{"formula": "orthorhombic SrAuZnSi2", "sg": "#22", "xc": "DFT (PBEsol)", "mean atomic volume [Å³ per atom]": 18.8}
{"formula": "tetragonal Cs2SrH4", "sg": "#139", "xc": "sX-LDA", "mean atomic volume [Å³ per atom]": 24.1}
{"formula": "monoclinic Mg2Zn2SnWO8", "sg": "#12", "xc": "r2SCAN+rVV10", "mean atomic volume [Å³ per atom]": 11.3}
{"formula": "trigonal MgCdSnS3", "sg": "#156", "case": "-0.5% biaxial strain in the (11-20) plane", "xc": "PET-OMat-S (machine-learned potential)", "mean atomic volume [Å³ per atom]": 21.2}
{"formula": "tetragonal MgVGe", "sg": "#129", "case": "at 2 GPa", "xc": "HSE06 hybrid DFT", "mean atomic volume [Å³ per atom]": 16.2}
{"formula": "monoclinic Sc2SnGeO7", "sg": "#8", "xc": "MACE-MPA-0 (machine-learned potential)", "mean atomic volume [Å³ per atom]": 13.8}
{"formula": "orthorhombic MgAl", "sg": "#47", "xc": "PET-MAD-S 1.6 (machine-learned potential)", "mean atomic volume [Å³ per atom]": 18.8}
{"formula": "monoclinic In2AlGaAs2Sb2", "sg": "#6", "xc": "optB88-vdW", "mean atomic volume [Å³ per atom]": 30.1}
{"formula": "rhombohedral SrClBr", "sg": "#166", "xc": "PET-MAD-S 1.6 (machine-learned potential)", "mean atomic volume [Å³ per atom]": 31.1}
{"formula": "hexagonal-diamond Ge", "sg": "P63/mmc", "xc": "PET-OMAD-S (machine-learned potential)", "mean atomic volume [Å³ per atom]": 22.8, "experiment": "Ge (Fd-3m): volume = 22.63 Å³/atom (298 K, diffraction)"}
{"formula": "Al3GaTe2SeS", "sg": "Cm", "xc": "HSE06+D3(BJ)", "mean atomic volume [Å³ per atom]": 26.0}
{"formula": "orthorhombic SiSn", "sg": "#24", "xc": "PET-OMAD-S (machine-learned potential)", "mean atomic volume [Å³ per atom]": 26.6}
{"formula": "orthorhombic Cu2In", "sg": "#63", "case": "at 2 GPa", "xc": "PET-MAD-S 1.6 (machine-learned potential)", "mean atomic volume [Å³ per atom]": 14.6}
{"formula": "monoclinic RuPt5", "sg": "#12", "xc": "r2SCAN meta-GGA", "mean atomic volume [Å³ per atom]": 15.0}
{"formula": "tetragonal Zr2PdSb3", "sg": "#115", "case": "+3% biaxial strain in the (001) plane", "xc": "HSE06 hybrid DFT", "mean atomic volume [Å³ per atom]": 22.9}
{"formula": "orthorhombic BaGa2O4 (barium gallate)", "sg": "#40", "xc": "r2SCAN+D4", "mean atomic volume [Å³ per atom]": 15.6}
{"formula": "CsKAg2ZrS4", "sg": "P2", "case": "+2.4% biaxial strain in the (010) plane", "xc": "r2SCAN meta-GGA", "mean atomic volume [Å³ per atom]": 29.5}
{"formula": "trigonal GaBP2", "sg": "#156", "case": "+1% uniaxial strain along [1-100]", "xc": "DFT (PBEsol)", "mean atomic volume [Å³ per atom]": 15.7}
{"formula": "rhombohedral RbCd2BO3Br2", "sg": "#155", "xc": "HISS", "mean atomic volume [Å³ per atom]": 27.2}
{"formula": "SrHfCuAs2", "sg": "I-4m2", "xc": "PET-OMat-S (machine-learned potential)", "mean atomic volume [Å³ per atom]": 22.6}
{"formula": "orthorhombic CaLa2CuAl3Ge2", "sg": "#38", "xc": "AM05", "mean atomic volume [Å³ per atom]": 21.3}
{"formula": "nine-layer rhombohedral barium ruthenate", "case": "-3.6% uniaxial strain along [11-20]", "xc": "vdW-DF3-opt1", "mean atomic volume [Å³ per atom]": 13.3, "experiment": "unstrained BaRuO3 (R-3m): volume = 13.78 Å³/atom (diffraction)"}
{"formula": "tetragonal PdAuIn2", "sg": "#123", "case": "at 10 GPa", "xc": "HSE12", "mean atomic volume [Å³ per atom]": 17.3}
{"formula": "trigonal InGaAsBi", "sg": "#156", "xc": "PET-OMAD-S (machine-learned potential)", "mean atomic volume [Å³ per atom]": 29.9}